Calculated properties

crystal, space group, system, method, remark, result, experiment
In, "Im-3m, No. 229", "(110) facet, film thickness 13.2 Å", DFT-LDA, doubtful: it includes the strain energy of another functional's geometry, surface energy 0.5 J/m², In (I4/mmm): mean surface energy 0.63 J/m² (generally measured just below melting point)
YGaAl2O6, "R32, No. 155", -, GGA-PBE, -, lattice constant a 5.167 Å; lattice constant c 27.56 Å; density 4.825 g/cm³; mean distance to the nearest neighbour 1.957 Å; mean distance from Y to its 6 nearest neighbours 2.205 Å, -
CaMgSi, Pnma, -, GGA-PBEsol, -, lattice constant a 7.386 Å; lattice constant b 4.397 Å; lattice constant c 8.233 Å; density 2.297 g/cm³; mean distance to the nearest neighbour 2.836 Å; shortest distance between two atoms 2.722 Å, "a = 7.475, b = 4.427, c = 8.315 Å (296 K, diffraction, on the paper's own axes)"
Al2CO, "P-6m2, No. 187", "(11-20) facet, film thickness 8.6 Å", PET-OMat-S (machine-learned potential), -, surface energy 1.3 J/m², -
CsYCdSe3, "Cmcm, No. 63", -, WC, -, theoretical widest gap near the Fermi level 2.233 eV; theoretical gap between filled and empty levels 2.233 eV, "optical gap 2.54 eV (for light along the 11.1 Å axis, at an unstated temperature, by optical absorption, on a single crystal)"
RhAl2, Fm-3m, "Si substituting for Al, 1 in 16", AM05, -, density of states within about 0.4 eV of the Fermi level 0.425 states/eV per atom, -
In2Al3As3P2, "Imm2, No. 44", -, MACE-MPA-0 (machine-learned potential), -, longitudinal speed of sound in a polycrystal 5.398 km/s; transverse speed of sound in a polycrystal 2.834 km/s; elastic Debye temperature 325.6 K, -
HfZrCN, "R3m, No. 160", "N(i) (q = 0), periodic cell with 28 atoms", GGA-PBE, -, density of states within about 0.4 eV of the Fermi level 0.233 states/eV per atom, -
Pt5Rh3, "I4/mmm, No. 139", "V(Pt) (q = 0) (next to 8 Pt and 4 Rh), 32-atom supercell at -0.5% (001) epitaxial strain", GGA-PBEsol, -, mean outward shift of the defect site's first shell of neighbours -0.060 Å; largest shift of a host atom 0.074 Å, -
Nb4CN3, "P-3m1, No. 164", -, GGA-PBEsol, -, density of states within about 0.4 eV of the Fermi level 0.296 states/eV per atom, -
WMoGeSi3, "Amm2, No. 38", -, GGA-PBE, -, volume 14 Å³ per atom, -
NbMoS4, "C2/m, No. 12", -, DFT-LDA, -, theoretical band gap 0.0 eV, -